DFT results

Q: What does DFT-r2SCAN give for a neutral Au vacancy (8-fold site) in BaAu3Si (C2/m) (30-atom cell, from the pure elements)?
A: The energy of formation is 0.34 eV.

Task: estimate the DFT-r2SCAN result for GeSiO4 (Cc) (remark: doubtful).
Answer: orientationally averaged effective hole mass (harmonic average) 7.096 mₑ

Q: What does DFT-PBEsol give for the monoclinic AuAsO$_3$ (100) surface (C2/m, No. 12) (4.8 Å thick film)?
A: The calculated smallest valence-to-conduction band gap at the same k-point is 0.980 eV.

Q: What does MACE-MPA-0 (machine-learned potential) give for tetragonal HfCoSi (I4/mmm, No. 139) (remark: without LO-TO splitting)?
A: The highest phonon wavenumber at q = 0 (without LO–TO splitting) is 343 cm-1.

Q: What does MACE-MPA-0 (machine-learned potential) give for monoclinic EuIn$_4$ (C2/m, No. 12)?
A: The volume is 28.0 A^3/atom.
Experiment gives EuIn4 (C2/m) a volume of 27.29 Å³/atom (diffraction).

Task: estimate the DFT-HSE06 result for α-MnS (Fm$\bar{3}$m, No. 225).
Answer: highest spin magnetic moment among all atomic sites 4.561 μB
In experiments on it, the ordered moment is 5 μB (α, for Mn, 4.2 K).

Q: What does PBEsol+DMFT give for the neutral tungsten vacancy (site 2 of 2) in trigonal ordered Ta$_{0.5}$Nb$_{0.5}$WCo$_6$ (P3m1, No. 156) (supercell size: 48 atoms)?
A: The largest screened d-shell local moment in the paramagnetic phase is 0.501 μB and the largest equal-time local magnetic moment of any d shell is 1.735 μB.

Task: estimate the DFT-PBEsol result for Ga5SiP2As3Sb (Cm) (far pair).
Answer: E$_{int}$ of the pair (< 0 for attraction) -0.155 eV

Task: estimate the DFT-HSE06 result for the neutral oxygen vacancy in calcite-type FeBO$_3$ (40-atom cell, chemical potentials of the pure elements) (remark: doubtful: it includes the strain energy of another functional's geometry).
Answer: energy of formation 5.67 eV

Q: What does DFT-PBEsol give for the monoclinic PtCu$_5$ (001) surface (P2/m, No. 10) (12.5 Å thick film)?
A: The specific surface energy is 1.78 J/m^2.

Q: What does DFT-HSE06 give for the neutral silver vacancy in cubic Pd$_6$Ag$_2$B (Fm$\bar{3}$m, No. 225) (36-atom cell, chemical potentials of the pure elements) (remark: doubtful: it includes the strain energy of another functional's geometry)?
A: The energy of formation is 1.62 eV.

Q: What does DFT-r2SCAN give for the rhombohedral InSnSb (11$\bar{2}$0) surface (R3m, No. 160) (4.2 Å thick film)?
A: The average nearest-neighbor distance ⟨d$_{NN}$⟩ is 2.962 Å, the distance between the top and bottom atomic planes of the slab is 2.965 Å and the closest atom–atom distance is 2.849 Å.

Task: estimate the MS-B86bl result for neutral tantalum on the tungsten site (next to 3 Mo, 4 Ta and 1 W) in trigonal Ta$_3$W$_4$Mo$_2$ (P$\bar{3}$m1, No. 164) (36-atom cell, chemical potentials of the pure elements) (remark: doubtful: it includes the strain energy of another functional's geometry).
Answer: energy of formation 0.00 eV

Q: What does DFT-PBEsol give for a neutral Zr vacancy in HfZrN2 (Pmmn) (32-atom cell)?
A: The electronic density of states near the Fermi level (within about 0.4 eV) is 0.270 states/eV per atom.

Q: What does AM05 give for a neutral P vacancy (next to 2 Ga and 2 In) in InGa3P2As2 (Pmm2) (32-atom cell)?
A: The calculated largest eigenvalue gap in the neighborhood of the Fermi level is 0.420 eV and the calculated HOMO-LUMO gap is 0.000 eV.

Q: What does DFT-HSE06 give for cubic Pd$_3$CuO (Pm$\bar{3}$m, No. 221)?
A: The calculated band gap E$_g$ is 0.00 eV.